crystal	symmetry	case	theory	remark	result	expt.
ordered Ag3In0.5Ga0.5	P4/mmm, no. 123	-	GGA-PBEsol	-	a-axis lattice constant 4.140 Å; c 7.888 Å; ρ_calc 10.21 g/cm³; average nearest-neighbor distance 2.837 Å; average bond length from Ga to its 12 closest atoms 2.852 Å	-
YAlSi	Cmcm	(100) surface, 4.0 Å film	GGA-PBEsol	-	surface energy per unit area 1.42 J m-2	-
Pb2Ba3Ge7	C2/m, no. 12	-	DFT-LDA	doubtful	electronic DOS in a window of about ±0.4 eV centered on the Fermi energy 0.486 states/eV per atom	-
ScGaN2	P3m1	(11-20) surface, 5.0 Å film	r²SCAN	-	valence band maximum below the vacuum level 4.55 eV	-
Pb6S5Se(100) surface	C2/m, no. 12	6.4 Å thick layer	GGA-PBE	-	average nearest-neighbor distance 2.912 Å; film thickness (nucleus to nucleus) 4.084 Å; shortest interatomic distance 2.898 Å	-
PtSn2S3Se3	Cm, no. 8	freestanding sheet, 2-layer slab	HSEsol	-	calculated VBM–CBM gap 1.48 eV	-
Cd3Nb2SbP3	R3m, no. 160	-	r²SCAN	-	atomic volume 23.5 Å3/atom	-
SbSe3	P4/mmm, no. 123	-	GGA-PBEsol	-	atomic volume 23.6 Å3/atom	-
Cu6Pt	C2/m, no. 12	-	MEAM (force field)	without LO-TO splitting	highest Γ-point phonon frequency 210 1/cm	-
Si3GeC2	Cc	(010) surface, 15.2 Å film	MS2	doubtful: it includes the strain energy of another functional's geometry	surface energy per unit area 1.59 J m-2	-
rock salt TiN(110) surface	Fm-3m, no. 225	5.9 Å thick layer	DFT-LDA	-	vacuum work function 3.61 eV	TiN (Fm-3m): work function 4.5 eV
Hf2PbCaO6	I-42m, no. 121	-	GGA-PBE	-	m_h* (harmonic average over directions) 1.422 m₀	-
HfPbS3	Pnma, no. 62	-	GGA-PBE	-	atomic volume 24.8 Å3/atom	volume 23.40 Å³/atom (diffraction)
AlRu2Ta(110) surface	P4/mmm, no. 123	8.7 Å thick layer	GGA-PBE	-	electronic DOS in a window of about ±0.2 eV centered on the Fermi energy 0.574 states/eV per atom	-
Sn3H	-	freestanding sheet, Br substitution at the outermost H sites	GGA-PBE	-	average nearest-neighbor distance 2.690 Å; vertical distance between the top and bottom atoms 13.59 Å; d_NN between a substituted site and the rest of the film 2.514 Å	-
PtZrGe2	Pmn21, no. 31	neutral point defect Pt_Ge (9-fold site), 32-atom host supercell, chemical potentials taken from the elemental phases	GGA-PBE	doubtful: it includes the strain energy of another functional's geometry	formation energy E_f -0.41 eV	-
rock-salt ThN	Fm-3m	-	r²SCAN	-	atomic volume 17.3 Å3/atom	volume 17.01 Å³/atom (diffraction)
PdCoTe4	P2/m, no. 10	neutral point defect B_i, -1.6% biaxial epitaxial strain on (001), i.e. {10-10} of the hexagonal parent, 24-atom simulation cell	DFT-LDA	-	maximum displacement of a host atom from its unrelaxed position 1.768 Å	-
BSb	Fmm2, no. 42	-	rev-vdW-DF2	doubtful: the cell's symmetry or starting geometry may have kept it from a lower structure	average layer-to-layer distance 3.921 Å	-
Al2GaAs3(100) surface	I-4m2, no. 119	10.1 Å thick layer	HSE	-	calculated VBM–CBM gap 1.38 eV	-
Ge2SiN4	Cc	neutral Si-on-Ge antisite (site 2 of 2), 28-atom cell, from the pure elements	SCAN	doubtful: it includes the strain energy of another functional's geometry	formation energy E_f -2.28 eV	-
ZrHfCN	R3m, no. 160	-	GGA-PBEsol	-	a-axis lattice constant 3.241 Å; c 15.89 Å	-
ordered Si0.5Sn0.5(11-20) surface	P3m1, no. 156	H-terminated 4.2 Å slab	r²SCAN	-	CBM depth below vacuum 2.91 eV	-
ZnCdGeO4	Pmma, no. 51	-	GGA-PBE	-	formation enthalpy -1.34 eV atom⁻¹	-
MoWNbS6	Cm, no. 8	freestanding sheet, 1-layer	PBE+D3(BJ)	-	formation enthalpy -0.95 eV atom⁻¹	-
WTaS2Se2	P3m1, no. 156	neutral point defect v_Ta, 24-atom host supercell, chemical potentials taken from the elemental phases	PBE+D3(BJ)	-	formation energy E_f 4.41 eV	-
ordered Hf0.25Zr0.25Ti0.5O2	Pm, no. 6	-	GGA-PBE	doubtful: the cell and its end members may not have kept one structure	enthalpy of mixing ΔH_mix from the Pmn21 end members ZrTiO4 and HfTiO4 0.356 meV per atom	-
PtMnSe3S	-	freestanding sheet	GGA-PBE	-	average nearest-neighbor distance 2.439 Å; vertical distance between the top and bottom atoms 2.814 Å; a-axis lattice constant 3.600 Å; cell parameter along the b axis 6.217 Å; average bond length from S to its 3 closest atoms 2.383 Å; average bond length from Se to its 3 closest atoms 2.509 Å	-
MnS2	Pa-3	(001) surface, 5.4 Å film	GGA-PBEsol	-	surface energy per unit area 0.99 J m-2	-
Al2CuAg(11-20) surface	P-6m2, no. 187	4.3 Å thick layer	GGA-PBE	-	vacuum work function 4.38 eV	-
ordered Sn0.5Ge0.5Se	P4/mmm, no. 123	-	DFT-LDA	doubtful: the cell and its end members may not have kept one structure	enthalpy of mixing ΔH_mix from the Fm-3m end members SnSe and GeSe 32.56 meV per atom	-
MoMnN2	P63/mmc, no. 194	-	r²SCAN	-	net magnetization 0.66 Bohr magnetons per atom	-